Task: estimate the GGA-PBEsol result for a neutral native silicon interstitial in cubic ordered Ge0.125Si0.875 (No. 215) (32-atom simulation cell).
Answer: calculated largest spacing between adjacent energy levels near the Fermi level 0.323 eV and calculated gap between the highest occupied and lowest unoccupied levels 0.000 eV

As measured, Si (Fd-3m) has a volume of 20.02 Å³/atom (298 K, diffraction).
Q: What does GGA-PBEsol give for R8 Si (R-3)?
A: The average volume per atom is 17.8 Å³/atom.

Experimentally, CdF2 (fluorite, Fm-3m) has an electron affinity of 4 eV (single crystal, photoemission yield).
Task: estimate the revTPSS result for the (111) cubic cadmium(II) fluoride surface (t_film = 9.3 Å).
Answer: EA 4.78 eV

Q: What does GGA-PBE give for trigonal Au3LiRb2 (No. 164)?
A: The density ρ is 6.310 g/cm3, the average nearest-neighbour interatomic distance is 3.122 Å, the lattice parameter a is 4.703 Å, the unit cell dimension c is 10.56 Å, the average distance between Rb and its 8 nearest neighbours is 3.686 Å and the average distance between Li and its 8 nearest neighbours is 3.089 Å.

Experiment gives In2O3 (Ia-3) an optical gap of 3.75 eV (undoped).
Q: What does GGA-PBE give for orthorhombic indium sesquioxide (In2O3) (No. 60)?
A: The calculated min. direct gap is 0.943 eV.

As measured, ZrN (Fm-3m) has a volume of 11.99 Å³/atom (diffraction).
Task: estimate the GGA-PBEsol result for hexagonal zirconium mononitride (ZrN) (No. 194).
Answer: average volume per atom 12.3 Å³/atom

Task: estimate the r²SCAN result for a neutral Hg-on-Zn antisite in CdHgZnS3 (P3m1) (under +2% of biaxial strain in the (0001) plane (on the ordered crystal's own axes), 24-atom cell, from the pure elements) (remark: doubtful: it includes the strain energy of another functional's geometry).
Answer: energy of formation 1.00 eV

Task: estimate the GGA-PBEsol result for a neutral aluminum-on-arsenic antisite defect in aluminum arsenide (AlAs) (32-atom simulation cell).
Answer: average outward breathing displacement of the defect's nearest neighbours 0.099 Å and maximum displacement of a host atom from its unrelaxed position 0.099 Å

When Ga0.75Al0.25As (alloy, F-43m) is measured, the band gap is 1.81 eV (film, 300 K, direct, reflectivity).
Q: What does GGA-PBE give for the (11-20) trigonal ordered Ga0.75Al0.25As surface (No. 156) (t_film = 8.1 Å)?
A: The calculated energy band gap is 1.43 eV.

Task: estimate the GGA-PBE result for a neutral native oxygen interstitial in monoclinic ZrHfSr2O6 (No. 12) (vs. pure elements, 30 atoms/cell) (remark: doubtful: it includes the strain energy of another functional's geometry).
Answer: energy of formation 1.19 eV

Q: What does GGA-PBEsol give for the (11-20) zeta-Nb4C3 surface (t_film = 6.2 Å)?
A: The workfunction is 3.70 eV.

Task: estimate the SevenNet-0 (machine-learned potential) result for the (001) tetragonal lanthanum dicarbide surface (t_film = 13.1 Å).
Answer: surface energy γ 0.69 J m⁻²

Task: estimate the PET-OMAD-S (machine-learned potential) result for a neutral native ruthenium interstitial in cubic ruthenium metal (Ru) (No. 225) (vs. pure elements, 36 atoms/cell).
Answer: energy of formation 6.77 eV

Task: estimate the PBE+D3(BJ) result for monoclinic WTeS (No. 12).
Answer: mean interlayer d-spacing 6.702 Å

Q: What does PW91 give for orthorhombic TiSiGe (No. 43)?
A: The DOS near EF (about ±0.4 eV) is 0.371 states/eV per atom.

Q: What does GGA-PBEsol give for a neutral mercury vacancy in rhombohedral ordered Cd0.5Hg0.5Te (No. 160) (28-atom simulation cell) (remark: doubtful: the moment doesn't fit the electron count, so bands are partly filled on this k-mesh)?
A: The net magnetic moment of the simulation cell (spin only) is 0.636 μB and the maximum local spin moment is 0.044 μB.

Q: What does PET-OMat-S (machine-learned potential) give for rhombohedral Al4InP3As2 (No. 160)?
A: The frequency of the lowest Γ-point optical mode (negative values denote imaginary frequencies) is 47.16 cm^-1.

Q: What does r2SCAN+rVV10 give for a neutral bismuth-on-tellurium antisite defect (site 5 of 6) in a sheet of BiScSb2Te6 (20-atom simulation cell) (remark: doubtful)?
A: The workfunction is 5.66 eV.

Task: estimate the MACE-MPA-0 (machine-learned potential) result for Cd2Mn3O8 (P63mc).
Answer: Hill shear modulus 35.16 GPa, Young's modulus (Voigt–Reuss–Hill average) 96.49 GPa, c11 210.9 GPa, c12 98.14 GPa, c13 92.44 GPa and c33 156.6 GPa

Task: estimate the HSE06@PBE result for the (010) orthorhombic Cd3S2Se surface (No. 44) (t_film = 6.3 Å).
Answer: valence band maximum below the vacuum level 6.27 eV

Task: estimate the r²SCAN result for hexagonal ordered Ta0.25Nb0.75N (No. 187).
Answer: DOS near EF (about ±0.4 eV) 0.087 states/eV per atom

Task: estimate the rev-vdW-DF2 result for rhombohedral SnPbSe2Te (No. 160).
Answer: DOS near EF (about ±0.2 eV) 0.345 states/eV per atom

Q: What does PBE0@PBE give for the (0001) hexagonal GaBa3N3 surface (No. 176) (t_film = 5.7 Å)?
A: The EA is 1.40 eV.

Q: What does MACE-MPA-0 (machine-learned potential) give for a neutral silicon vacancy in rhombohedral Hf3Si3N8 (No. 146) (vs. pure elements, 28 atoms/cell)?
A: The energy of formation is 5.90 eV.

Task: estimate the GGA-PBEsol result for the (010) orthorhombic Ti2CN surface (No. 65) (t_film = 4.2 Å).
Answer: DOS near EF (about ±0.2 eV) 0.379 states/eV per atom

Task: estimate the SevenNet-0 (machine-learned potential) result for the neutral hydrogen interstitial in ilmenite-type magnesium metasilicate (vs. pure elements, 40 atoms/cell).
Answer: energy of formation 2.04 eV

Task: estimate the PET-OMat-S (machine-learned potential) result for orthorhombic ordered Zr1.5Ti0.5N (No. 38).
Answer: frequency of the lowest Γ-point optical mode (negative values denote imaginary frequencies) 151.4 cm^-1

Q: What does RPBE give for the (10-10) rhombohedral ordered Sc0.5Al0.5N surface (No. 166) (t_film = 3.5 Å) (remark: doubtful: it includes the strain energy of another functional's geometry)?
A: The surface energy γ is 1.83 J m⁻².

Task: estimate the LDA result for arsenic incorporated on the sulfur sublattice in tetragonal ordered CdS0.5Se0.5 (No. 123) (25% As substitution) (remark: doubtful).
Answer: DOS near EF (about ±0.4 eV) 0.317 states/eV per atom

Task: estimate the LAK result for a freestanding sheet of rhombohedral GST124 (GeSb2Te4) (No. 160) (2-layer) (remark: doubtful: so small a gap may close between the k-points).
Answer: calculated energy band gap 0.03 eV

In experiments on bulk Sb2SeTe2 (R-3m), the band gap is 0.34 eV (296 K, optical transmission).
Task: estimate the HSE result for the (010) monoclinic Sb2SeTe2 surface (No. 6) (t_film = 10.5 Å).
Answer: calculated min. direct gap 0.579 eV

Q: What does GGA-PBE give for tetragonal ZnMg2As2P4 (No. 111)?
A: The heat of formation is -0.05 eV per atom.